First-principles data

Compound, Space group, Case, Functional, Cell volume per atom [Å³/atom], measured
ordered Ba₀.₅Ca₀.₅, Fd3̄m, -, r2SCAN+SOC, 51.8, -
Ni5Sb, Cmmm, -, optB88-vdW, 12.4, -
Sc5Nb2O12, C2/m, -, DFT (PBEsol), 11.4, -
PbSn₂ZnS₄ (lead tin zinc sulfide), Cm, (100) in-plane biaxial strain of -3%, r2SCAN meta-GGA, 25.0, -
CaInF₆ (calcium indium fluoride), Fm3̄m, -, DFT-LDA, 18.9, -
B2 ruthenium monoaluminide, -, (110) in-plane biaxial strain of +1.5%, r2SCAN meta-GGA, 13.5, unstrained RuAl (Pm-3m): volume 13.39 Å³/atom (diffraction)
Mg2CdZnSe2S2, Cm, -, DFT (PBEsol), 23.9, -
In₃GaSe₃S, R3m, under 2 GPa, rVV10, 27.0, -
La₂Zn₂GeSn, Amm2, -, DFT (PBEsol), 23.9, -
Nb-Mo compound NbMo₇, P4/mmm, -, r2SCAN meta-GGA, 15.9, -
GaAl₅P₆ (gallium aluminum phosphide), P4̄m2, -, DFT-LDA, 20.1, -
Pt₃SeS₅, R3, -, rVV10, 19.6, -
CsLiTeCl₆, P312, under 8 GPa, DFT (PBEsol), 23.8, -
Pd-Mg-Cu compound Pd₂MgCu₃, P4/mmm, -, DFT (PBEsol), 13.5, -
alpha-Bi2SeO5, Aem2, +1.6% biaxial strain in the (100) plane, PET-OMat-S+D3(BJ) (machine-learned potential), 16.4, "unstrained Bi2SeO5 (Aem2): volume 15.91 Å³/atom (293 K, diffraction)"
Ba2Zn3, C2/m, -, HSE06 hybrid DFT, 30.9, -
RbKCaSnO₄, P2/m, (001) in-plane biaxial strain of +1.5%, PET-OMat-S (machine-learned potential), 16.3, -
calcium hafnium oxide (CaHfO₃), R3̄, -, r2SCAN meta-GGA, 13.5, -
PbSi₄C, Imm2, -1.2% strain applied along the [010] axis, DFT (PBEsol), 18.9, -
silver hexafluorotantalate (AgTaF₆), P4₂/mcm, -, DFT (PBEsol), 14.8, volume 14.98 Å³/atom (diffraction)
RbLiSnCl₆ (rubidium lithium tin chloride), P312, (0001) in-plane biaxial strain of -1.6%, OFR2, 28.5, -
ZrTi2N3, P4/nmm, -, r2SCAN meta-GGA, 10.5, -
VMoSi₃Ge, Cm, (100) in-plane biaxial strain of +3%, r2SCAN meta-GGA, 14.1, -
TiAl3-type TaPt₃, -, -, BEEF-vdW, 16.1, TaPt3 (Pmmn): volume 15.39 Å³/atom (diffraction)